Computed values

| Crystal | Symmetry | System | Theory | Remark | Result | observed |
|---|---|---|---|---|---|---|
| orthorhombic TaNbAsP | Imm2, No. 44 | (100) surface plane, 5.1 Å film | DFT (r2SCAN) | - | surface energy σ 2.57 J/m2 | - |
| In2GaAs2Sb | P3m1 | Si substituting for As (next to 4 In), 1 in 8 | SCAN | - | average DOS within approximately ±0.4 eV of the Fermi level 0.138 states/eV per atom | - |
| Nb$_{2}$SnPtS$_{8}$ | - | free-standing 2D crystal | WC | doubtful: it includes the strain energy of another functional's geometry | ΔE$_{mix}$ vs. isostructural 2D NbSnS$_{4}$ and 2D NbPtS$_{4}$ 10.40 meV atom⁻¹ | - |
| cubic Ru | Fm$\bar{3}$m, No. 225 | (001) surface plane, 15.1 Å film | DFT-PBEsol | - | average DOS within approximately ±0.2 eV of the Fermi level 1.310 states/eV per atom | - |
| ZrPtNiSi2 | F222 | - | DFT (r2SCAN) | - | volume 14.8 Å³/atom | - |
| trigonal LiCrPBr | P3m1, No. 156 | - | DFT-PBEsol | - | C$_{13}$ 28.89 GPa; C$_{33}$ 81.54 GPa; C$_{44}$ 24.38 GPa; Poisson's ratio (Voigt–Reuss–Hill average) 0.268; v$_{L}$ (polycrystal) 4.805 km s⁻¹; transverse sound velocity v$_{t}$ of the polycrystalline aggregate 2.706 km s⁻¹ | - |
| rhombohedral AuSbTe$_{2}$ | R3m, No. 160 | (11$\bar{2}$0) surface plane, 4.1 Å film | DFT-PBE | - | EA 3.87 eV | - |
| monoclinic Co$_{2}$Al$_{3}$ | C2/m, No. 12 | (100) surface plane, 7.4 Å film | DFT-PBEsol | doubtful: the cells may differ in a second way, such as a distortion that only some of them made, so their differences needn't come from the stated change | average DOS within approximately ±0.2 eV of the Fermi level 0.592 states/eV per atom | - |
| hexagonal Ta$_{4}$C$_{3}$Si | P6$_{3}$/mmc, No. 194 | arsenic-on-silicon substitution, 16.7% As | DFT (r2SCAN) | - | a 3.192 angstrom; lattice parameter c 22.51 angstrom; average distance from the impurity site to the 6 nearest atoms 2.644 angstrom; relative variation of the volume per atom 0.196 % | - |
| cubic CuNi$_{3}$ | Pm$\bar{3}$m, No. 221 | (111) surface plane, 8.1 Å film | DFT-PBE | doubtful: it includes the strain energy of another functional's geometry | surface energy σ 1.75 J/m2 | - |
| cubic K2SiF6 | Fm-3m | (110) surface, 11.5 Å film | PBE0@PBE | - | calculated bandgap energy 9.76 eV | bulk K2SiF6 (Fm-3m): optical gap 9.6 eV (powder, 7.3 K, exciton peak in synchrotron VUV luminescence excitation spectrum) |
| rhombohedral MgZnSi$_{2}$O$_{6}$ | R3, No. 146 | - | MACE-MPA-0 (machine-learned potential) | - | formation energy -2.57 eV atom⁻¹ | - |
| trigonal HfZrTiN$_{3}$ | P3m1, No. 156 | neutral nitrogen vacancy defect (next to 3 Hf and 3 Ti), 24-atom cell, from the pure elements | DFT (LDA) | doubtful: it includes the strain energy of another functional's geometry | E$_{form}$ 3.68 eV | - |
| baddeleyite-type TiO2 | P21/c | - | HSE06+D3(BJ)-ATM | - | calculated bandgap energy 3.88 eV | TiO2 (phase not stated): band gap 3.05 eV (above 800 K) |
| monoclinic HfZrSn$_{2}$S$_{4}$Se$_{4}$ | C2/m, No. 12 | nitrogen-on-sulfur substitution (next to 2 Sn and 1 Zr), 25% N | r²SCAN+D3(BJ) | - | a 12.01 angstrom; cell parameter along the b axis 7.175 angstrom; lattice parameter c 8.491 angstrom; average distance from the impurity site to the 3 nearest atoms 2.101 angstrom; relative variation of the volume per atom -5.147 % | - |
| monoclinic Bi$_{4}$S$_{3}$Te$_{3}$ | C2/m, No. 12 | free-standing 2D crystal, 2 layers | PBE+D3(BJ) | - | mean nearest-neighbour (NN) spacing 2.857 angstrom; thickness d from the bottommost to the topmost atom 18.02 angstrom; mean interlayer d-spacing 10.16 angstrom | - |